1. alpha-lithium gallate (11-20) surface, 5.8 Å thick film: PBEsol EA 3.3 eV
2. barium cadmium fluoride Ba3CdF8 (space group Pm), Ba-site La (site 1 of 3), substituted fraction x = 1/6: SevenNet-l3i5 (machine-learned potential) substitutional energy -0.9 eV
3. L11 CoPt (10-10) surface, 6.2 Å thick film: PBE work function Φ 5.3 eV
4. 1T-tin diselenide, sheet, 1-layer-thick film: RPBE calculated minimum direct energy gap 1.191 eV [experiment: bulk SnSe2 (P-3m1): smallest direct gap = 1.62 eV (optical measurement)]
5. MgCdS2 (space group R3m), (11-20) surface, 8.1 Å film: SevenNet-0+D3(BJ) (machine-learned potential) surface energy σ 0.7 J/m^2
6. intermetallic MgLaGa (space group P31m), neutral Mg vacancy, pure-element reservoirs, 27-atom supercell: PBEsol formation enthalpy 1.5 eV
7. calcium gallium phosphide CaGa2P2 (space group P63/mmc), neutral antisite Ga on the P sublattice, pure-element reservoirs, 30-atom supercell: PBE formation enthalpy 2.0 eV
8. AsFe2SbO6 (space group R3m), neutral Fe vacancy (6-fold site), 30-atom supercell: PBE (remark: doubtful: the moment doesn't fit the electron count, so bands are partly filled on this k-mesh) net spin magnetisation per cell 1.776 Bohr magnetons, largest local magnetic moment (spin contribution) 3.734 Bohr magnetons
9. Pt2Mo-type VNi2 (1 0 0) surface (space group Immm), 6.3 Å thick film: LDA work function Φ 4.6 eV
10. Ga4Al2P5As (space group Cm): PBEsol+D3(BJ) (remark: doubtful: it includes the strain energy of another functional's geometry) enthalpy of formation -0.4 eV per atom
11. Ta (space group Pm-3n), (001) surface, 8.5 Å film: revPBE work function Φ 3.6 eV [experiment: Ta (Im-3m): work function = 4.15 eV (single crystal, (001) face)]
12. Mo4S3Se2Te3 (space group Cm): SevenNet-0+D3(BJ) (machine-learned potential) enthalpy of formation -0.7 eV per atom
13. GeSi6C (space group Pm), As substituting for Ge, 1 in 4: PBEsol DOS near EF (about ±0.4 eV) 0.151 states/eV per atom
14. lanthanum niobate (0 0 1) surface (space group I41/a), 11.5 Å thick film: PBEsol surface energy σ 0.7 J/m^2
15. Ge2NBr (space group Pmn21): rev-vdW-DF2 a-axis length 3.465 Å, lattice parameter b 10.62 Å, unit-cell parameter c 4.199 Å, theoretical density 5.140 g/cc, average nearest-neighbour interatomic distance 2.177 Å, average spacing between adjacent layers 10.62 Å
16. cadmium bromide, neutral Cd vacancy in a sheet, 36-atom supercell: HSE06 ionization energy 7.9 eV
17. Hf4Ni4Si3Ge (space group P-43m), neutral Ge interstitial, 24-atom cell: PBE maximum host-atom displacement Δr_max 0.161 Å
18. aluminum tantalate (1 1 0) surface (space group I41md), 6.9 Å thick film: LAK EA 4.3 eV
19. sodium lithium sulfide Na3LiS4 (space group P-6m2): PBEsol cell volume per atom 20 Å3/atom
20. Pb2SSe (1 1 0) surface (space group P4/mmm), 9.0 Å thick film: PBEsol surface energy σ 0.3 J/m^2
21. Sb2SeTe2 (space group Cm), (010) surface, 4.2 Å film: RPBE+D3 (remark: doubtful: it includes the strain energy of another functional's geometry) surface energy σ 0.4 J/m^2
22. Hg3Mg3Se4S2 (space group Cm): MACE-MPA-0 (machine-learned potential) cell volume per atom 28 Å3/atom
23. indium gallium phosphide In3GaP4 (space group Cm), (0 1 0)-oriented surface, 6.1 Å thick film: r2SCAN ionization energy 5.7 eV
24. nickel, (0001) film, approximately 12 Å thick, with Cu on the outermost Ni sites: r2SCAN (remark: doubtful) work function Φ 4.9 eV
25. barium sulfide, (110) film, approximately 11 Å thick, with Pb on the outermost Ba sites: PBEsol ionization energy 5.2 eV
26. IrSn2 (space group Fm-3m), (110) surface, 6.7 Å film: PBEsol (remark: doubtful) DOS near EF (about ±0.2 eV) 0.494 states/eV per atom
27. NaCl-type calcium sulfide (1 1 0) surface, 10.0 Å thick film: PBEsol surface energy σ 1.0 J/m^2
28. CsFeS2 (space group Imm2), neutral O interstitial, 32-atom cell: PBE net spin magnetisation per cell 0.000 Bohr magnetons, largest local magnetic moment (spin contribution) 2.684 Bohr magnetons
29. Ga3AlAs4 (space group P3m1), (11-20) surface, 6.1 Å film: PBEsol ionization energy 5.3 eV
30. TaNbS3Se (space group P3m1), Nb-site Al, substituted fraction x = 1/4: PBE DOS near EF (about ±0.4 eV) 0.557 states/eV per atom
31. SnGeC2 (space group P3m1), Ge-site Sb (site 1 of 2), 25% Sb-doped: PBE a-axis length 3.482 Å, unit-cell parameter c 11.40 Å, mean distance between the dopant and its 4 nearest neighbours 2.163 Å, change in average atomic volume 4.548 %
32. MoSi2-type CuZr2 (1 1 0) surface, 11.3 Å thick film: EAM (force field) surface energy σ 1.3 J/m^2